DFT-PBEsol run on NbTaSrLi2O7 (Cmmm, No. 65) finished: calculated energy gap = 1.8 eV
HSE06@PBE run on HgSrPBr (Pmm2, No. 25), uniaxial strain ∥ [010]: +2%, transverse dimensions constant finished: calculated energy gap = 0.9 eV
DFT (LDA) run on MoWS4 (P-3m1, No. 164), in the WMoSe4 lattice finished: calculated direct gap Eg,dir = 1.091 eV; vs observed: unstrained Mo0.5W0.5S2 (alloy, 2H, P63/mmc): smallest direct gap 1.94 eV (80 K, reflectance spectroscopy)
DFT-PBE run on B1 CaS, uniaxial strain ε = +1% along [001] finished: crystal density = 2.548 g/cc, average nearest-neighbor distance = 2.854 Å, shortest bond length from S to its first coordination sphere = 2.854 Å, longest S–X distance (X = first-shell neighbor) = 2.887 Å, strain averaged over the two transverse directions = -0.159 %; vs observed: unstrained CaS (oldhamite, Fm-3m): density 2.56 g/cm³
HSE06@PBE run on ZrHfPb2O6 (R3m, No. 160), at 3 gigapascals finished: calculated direct gap Eg,dir = 4.040 eV
DFT-PBEsol run on Zn3MgO4 (P3m1, No. 156), (0001) plane strained biaxially by +2% finished: strain energy = 5.842 meV atom⁻¹, average in-plane normal stress (+ tensile, − compressive) = 3.934 GPa
DFT-PBEsol run on MoWN2 (C2/m, No. 12), uniaxial strain ε = +2.4% along [010] finished: a = 12.34 Å, unit cell dimension b = 2.898 Å, lattice parameter c = 7.475 Å, crystal density = 12.77 g/cc, average nearest-neighbor distance = 2.163 Å, shortest bond length from W to its first coordination sphere = 2.156 Å
PET-MAD-S 1.6 (machine-learned potential) run on Zn3CdSe4 (P-43m, No. 215) finished: volume = 24 Å3/atom
optB88-vdW run on WNiO4 (Cmmm, No. 65), ferromagnetic order finished: D(E) averaged from about 0.4 eV below to about 0.4 eV above EF = 0.310 states/eV per atom, near-EF spin polarization = -6.82 %, largest atomic spin magnetic moment = 1.250 μB; vs observed: WNiO4 (P2/c): ordered moment 2.25 μB (for Ni, by neutron diffraction, on a single crystal)
PET-MAD-S 1.6 (machine-learned potential) run on Pb7Pt4Sb (R3, No. 146) (remark: without LO-TO splitting) finished: highest-frequency Γ mode without LO–TO splitting = 155 cm-1
DFT-PBE run on MnCoSr2O5 (P4/mmm, No. 123), uniaxial strain ε = +2.4% along [001] finished: a = 5.455 Å, lattice parameter c = 3.873 Å, crystal density = 5.318 g/cc, average nearest-neighbor distance = 2.078 Å, shortest bond length from O to its first coordination sphere = 1.875 Å, longest O–X distance (X = first-shell neighbor) = 1.982 Å
optB88-vdW run on LiLaH2F2 (R3m, No. 160) finished: enthalpy of formation = -2.3 eV/atom
DFT-r2SCAN run on Cu3IBr2 (P-3m1, No. 164) finished: enthalpy of formation = -0.2 eV/atom
DFT (LDA) run on 2H-SiC (P63mc), started as wurtzite finished: calculated direct gap Eg,dir = 3.910 eV; vs observed: SiC (cubic, F-43m): smallest direct gap 6.0 eV (300 K)
DFT (LDA) run on cubic PbHfO3 (Pm-3m) finished: compression modulus = 193 GPa; vs observed: PbHfO3 (orthorhombic perovskite, Pbam): bulk modulus 142 GPa
DFT-PBE run on LuYTa2O8 (C2), on the lattice of ScYTa2O8 (remark: without LO-TO splitting) finished: highest-frequency Γ mode without LO–TO splitting = 812 cm-1
PBE+D3(BJ) run on litharge (PbO) finished: volume = 20 Å3/atom; vs observed: volume 19.88 Å³/atom (300 K, diffraction)
HSE06@PBE run on Ga3TeS2, sheet finished: E_vac − E_VBM = 6.1 eV
PET-OMat-S (machine-learned potential) run on GaInAs2 (P3m1, No. 156), in the InGaSb2 lattice finished: minimum optical phonon frequency ω_min at the Γ point (imaginary modes negative) = 53.99 cm-1
MACE-MPA-0 (machine-learned potential) run on AuAgIn3 (C2) finished: volume = 24 Å3/atom
DFT-PBEsol run on GaInSb2 (P3m1, No. 156) finished: enthalpy of formation = -0.1 eV/atom
rev-vdW-DF2 run on CdSc (Pm-3m, No. 221), in the ScPt lattice finished: D(E) averaged from about 0.2 eV below to about 0.2 eV above EF = 1.160 states/eV per atom, Fermi velocity averaged over the Fermi surface = 2.968 10⁵ m/s
DFT-PBEsol run on Al6Cu4CoRu (P2/m, No. 10) finished: volume = 14 Å3/atom
DFT (LDA) run on Zr2HfN3 (C2/m, No. 12) (remark: doubtful: it includes the strain energy of another functional's geometry) finished: total-energy difference E − E(ordered P2/m) = -2.611 meV atom⁻¹